Within PBEsol, TiMg (P4/mmm) is found to have a net spin moment of 0.5 μ_B/atom. Mn2Fe3 (Fmmm, No. 69) (biaxial ε∥ = -2.4%, (001) plane) was studied in optB88-vdW, where its net spin moment equals 1.5 μ_B/atom. Measurements on unstrained Fe0.25Co0.25Ni0.25Pt0.25 (alloy, Fm-3m) find a saturation moment per atom of 1.464 μB (magnetization isotherm at 50 K). FeCoPtNi (Pmmm) (+1.5% biaxial strain in the (001) plane, other dimensions held) was studied in rVV10, where its net spin moment equals 1.4 μ_B/atom. Within PBE, an ultrathin sheet of HfVSe2Te2 is found to have a net spin moment of 0.2 μ_B/atom. MnVP2 (P-3m1) was studied in revPBE, where its net spin moment equals 0.4 μ_B/atom. BaFe2TiO6 (R3, No. 146) (uniaxially strained by +2% along [0001], zero transverse strain) was studied in HSEsol, where its net spin moment equals 0.0 μ_B/atom. Within PBE+U, EuRhBC (P41, No. 76) is found to have a net spin moment of 1.7 μ_B/atom. KLaNbRuO6 (F-43m) (+3% uniaxial strain along [111]) was studied in PBEsol, where its net spin moment equals 0.1 μ_B/atom. Within LDA, VSnS4 (P3m1, No. 156) ((0001) plane strained biaxially by +1%, remaining dimensions unchanged) is found to have a net spin moment of 0.2 μ_B/atom. Within PBE+U, V4TlO8 (P1, No. 1) is found to have a net spin moment of 0.0 μ_B/atom. CoNiSi (F-43m, No. 216) was studied in HSE06, where its net spin moment equals 0.7 μ_B/atom. Within PW91, Fe2PtNi (Pmmm, No. 47) is found to have a net spin moment of 1.6 μ_B/atom. Pb2BiVO6 (P4/mmm, No. 123) (P = 6 GPa) was studied in TPSS (remark: not the ground state), where its net spin moment equals 0.1 μ_B/atom. Within rSCAN, KCr3O8 (C2/m) is found to have a net spin moment of 0.2 μ_B/atom. When unstrained EuAl2Si2 (P-3m1) is measured, the saturation moment per atom is 1.4 μB (single crystal, in a saturating field, 2 K, SQUID magnetisation). EuAl2Si2 (P-3m1, No. 164) (uniaxial strain ε = +1% along [0001]) was studied in WC, where its net spin moment equals 1.4 μ_B/atom. Gd2AuGa7 (P4mm) was studied in PBE+U, where its net spin moment equals 0.0 μ_B/atom. Within RPBE, CoAu2Cu (C2/m) (+1% biaxial strain in the (100) plane) is found to have a net spin moment of 0.5 μ_B/atom. Co2PtNi (Cmmm, No. 65) (uniaxial strain ε = -0.75% along [001]) was studied in vdW-DF-C09, where its net spin moment equals 1.1 μ_B/atom. Within PBEsol, NaLaRu2O6 (Amm2, No. 38) (biaxial ε∥ = +1%, (001) plane) is found to have a net spin moment of 0.1 μ_B/atom. Within HSE06, a sheet of MnBi2Te4 is found to have a net spin moment of 0.7 μ_B/atom. Within r2SCAN0, Pb2FeTaO6 (Fm-3m) (+2% uniaxial strain along [111]) (remark: not the ground state) is found to have a net spin moment of 0.5 μ_B/atom. MnCoF4 (Cmmm, No. 65) was studied in LDA+U, where its net spin moment equals 0.3 μ_B/atom. Within PBE, LaYCr2O6 (P4/mmm, No. 123) (lattice parameters set to LaYTi2O6 values) is found to have a net spin moment of 0.6 μ_B/atom. cubic antiperovskite Fe3ZnC was studied in PBE, where its net spin moment equals 0.8 μ_B/atom. Within HSE06, AsVO4 (Cmcm) is found to have a net spin moment of 0.3 μ_B/atom. IrCoAl2 (P4/mmm, No. 123) (uniaxial strain ε = +0.8% along [100]) was studied in LDA, where its net spin moment equals 0.0 μ_B/atom. Within LAK, RuCoAl (I4mm, No. 107) is found to have a net spin moment of 0.9 μ_B/atom. Within vdW-DF-cx, MnFeNi (I4mm) is found to have a net spin moment of 0.0 μ_B/atom. Ba3Os2MnO9 (P3m1, No. 156) was studied in r2SCAN, where its net spin moment equals 0.3 μ_B/atom. Cu6MnO8 (Fm-3m) was studied in r2SCAN, where its net spin moment equals 0.1 μ_B/atom. NdOI (P4/nmm, No. 129) was studied in PBE+D3(BJ), where its net spin moment equals 1.0 μ_B/atom. An ultrathin sheet of FeI2 was studied in LDA, where its net spin moment equals 1.3 μ_B/atom.